Computed values

formula  space group  case  observed  theory  remark  result
scandium iridium palladium silicide (Sc$_2$Ir$_3$PdSi$_4$)  P$\bar{4}$m2, tetragonal  -  -  DFT-r2SCAN  -  N(E) within ~0.2 eV of E$_F$ 0.373 states/eV per atom; Voigt–Reuss–Hill shear modulus 57.01 GPa; polycrystalline Young's modulus (Hill) 155.3 GPa; C$_{11}$ 243.1 GPa; C$_{12}$ 137.3 GPa; C$_{13}$ 162.8 GPa
cerium zirconium oxide (Ce$_2$ZrO$_6$)  P$\bar{3}$m1, trigonal  -  -  DFT-PBEsol  -  lowest q = 0 optical phonon frequency ν$_{opt}$ (minus sign if imaginary) 76.74 cm⁻¹; direction-averaged optical dielectric constant 7.278; mean long-wavelength refractive index 2.698
α-Bi$_2$SeO$_5$  -  under biaxial strain of +4.5% in the (010) plane, other dimensions fixed  -  HSE06+D3(BJ)  -  calculated minimum vertical band gap 4.305 eV
Nb-Ta-Mo compound NbTa$_4$Mo  C2/m, monoclinic  -  -  MACE-MPA-0 (machine-learned potential)  -  volume per atom 17.7 Å3/atom
cubic perovskite strontium ferrate(IV)  -  -  -  DFT (LDA)  -  volume per atom 10.5 Å3/atom
Ba3Mn2FeO9  P3m1  -0.75% biaxial strain in the (0001) plane  -  DFT-PBEsol  -  volume per atom 11.6 Å3/atom
lanthanum titanium antimonide (La$_3$TiSb$_5$)  P6$_3$/mcm, hexagonal  -3% [11$\bar{2}$0] uniaxial strain, lateral dimensions fixed  -  PET-OMAD-S (machine-learned potential)  -  E$_{strained}$ − E$_{unstrained}$ 7.231 meV/atom; axial stress under uniaxial loading (tensile positive) -3.042 GPa
strontium cobalt oxide (SrCo$_3$O$_4$)  Cmmm, orthorhombic  -  -  DFT-PBEsol  -  calculated VBM–CBM gap 0.00 eV
HgZn$_3$S$_2$Te$_2$  R3m, rhombohedral  -  -  r2SCANh  -  calculated minimum vertical band gap 0.273 eV
In2AlN2As  P3m1  +1% biaxial strain in the (0001) plane  -  DFT-r2SCAN  -  perpendicular strain ε$_⊥$ along the (0001) normal -0.657 %
monoclinic Bi₂SSeTe  Pm, #6  -  -  N12-SX  -  calculated minimum vertical band gap 0.868 eV
hafnium(IV) oxide  Pbcn, orthorhombic  under uniaxial strain of +1.5% in the [001] direction  unstrained HfO2 (P21/c): volume 11.53 Å³/atom (diffraction)  DFT-r2SCAN  -  volume per atom 12.2 Å3/atom
Mg-Pb-Cu-In compound Mg$_3$Pb$_3$Cu$_4$In$_4$  Cm, monoclinic  Cm configuration, 38% heteroatomic pairs  -  PET-OMAD-S (machine-learned potential)  -  volume per atom 21.1 Å3/atom
barium silver manganese sulfide (BaAg$_2$MnS$_4$)  I222, orthorhombic  +0.75% shear, axes [001] and [100]  -  SevenNet-0 (machine-learned potential)  doubtful: it relaxed to a cell whose proportions differ from the given one's by over 8%  E$_{strained}$ − E$_{unstrained}$ 0.040 meV/atom; shearing stress (τ) 0.073 GPa
Li-Cd-Sn compound Li$_2$CdSn  F$\bar{4}$3m, cubic  cell parameters taken from Li$_2$MgSn  -  DFT-r2SCAN  -  N(E) within ~0.2 eV of E$_F$ 0.049 states/eV per atom
molybdenum platinum nickel silicide (Mo$_2$PtNiSi$_2$)  F$\bar{4}$3m, cubic  -  -  DFT-PBEsol  -  magnetic moment per atom 0.15 Bohr magnetons per atom
HfTaNb2W4  C2/m  -  -  AM05  -  N(E) within ~0.2 eV of E$_F$ 0.955 states/eV per atom
CO2  Pnma  -  -  DFT (LDA)  -  conduction-band effective mass 1.07 mₑ
lead magnesium zinc telluride (PbMg$_2$ZnTe$_4$)  Pmm2, orthorhombic  -  -  DFT-HSE06  -  theoretical density 4.877 g/cm³; mean nearest-neighbor separation 2.771 Å; a 4.535 Å; length of lattice vector b 9.674 Å; unit cell dimension c 6.454 Å; average distance from the Pb site to its 4 nearest neighbors 3.129 Å
Ba-Zn-Pb-Ga compound BaZnPbGa$_2$  Imm2, orthorhombic  -  -  PET-OMAD-S (machine-learned potential)  -  volume per atom 24.4 Å3/atom
VMn3Pd12  P4/mmm  -  -  DFT-r2SCAN  -  ΔE$_f$ -0.35 eV per atom
V-Fe-Ir compound V$_2$FeIr$_9$  P4/mmm, tetragonal  -  -  DFT-HSE06  not the ground state  ΔE$_f$ -0.47 eV per atom
Ru-Pt-Ag-Al compound RuPtAgAl  F$\bar{4}$3m, cubic  -  -  HSEsol  -  magnetic moment per atom 0.49 Bohr magnetons per atom
Cd5ZnSe5Te  Pmm2  -  -  DFT-PBEsol  -  ΔE$_f$ -0.53 eV per atom
Pb2Cd2S3Se  Pmm2  -  -  MACE-MPA-0 (machine-learned potential)  without LO-TO splitting  highest optical phonon frequency at Γ 228 cm⁻¹
Hg$_4$Zn$_2$S$_3$Te$_3$  P3m1, trigonal  -  -  AM05  doubtful: it includes the strain energy of another functional's geometry  ΔE$_f$ -0.23 eV per atom
Fe2P-type Pt2Ge  P-62m  -  -  DFT-HSE06  -  C$_{33}$ 230.7 GPa; C$_{44}$ 86.43 GPa; Poisson's ratio (Voigt–Reuss–Hill average) 0.400; aggregate compressional wave velocity V$_P$ 4.012 km s⁻¹; speed of sound (shear waves, polycrystal) 1.641 km s⁻¹; θ$_D$^el 222.9 K
Mg$_2$LuSbO$_6$  R3, rhombohedral  -  -  SevenNet-0 (machine-learned potential)  -  lowest q = 0 optical phonon frequency ν$_{opt}$ (minus sign if imaginary) 145.1 cm⁻¹
dicobalt nitride  Pbcn, orthorhombic  -  Co2N (Pnnm): volume 9.52 Å³/atom (diffraction)  SevenNet-0 (machine-learned potential)  -  volume per atom 9.2 Å3/atom
Ca$_3$Mn$_2$CoRu$_3$As$_6$  F222, orthorhombic  cell parameters taken from Ca$_3$Mn$_2$CoRu$_3$P$_6$  -  DFT-r2SCAN  doubtful  magnetic moment per atom 0.24 Bohr magnetons per atom
LaScOSe$_2$  P4/nmm, tetragonal  -  -  DFT-PBEsol  -  ΔE$_f$ -2.40 eV per atom
Nb-V-Cr-Co compound Nb$_3$VCr$_2$Co$_2$  Cmmm, orthorhombic  -  -  r2SCAN-L  doubtful: it includes the strain energy of another functional's geometry  energy per atom referenced to the I4mm atomic arrangement -25.94 meV/atom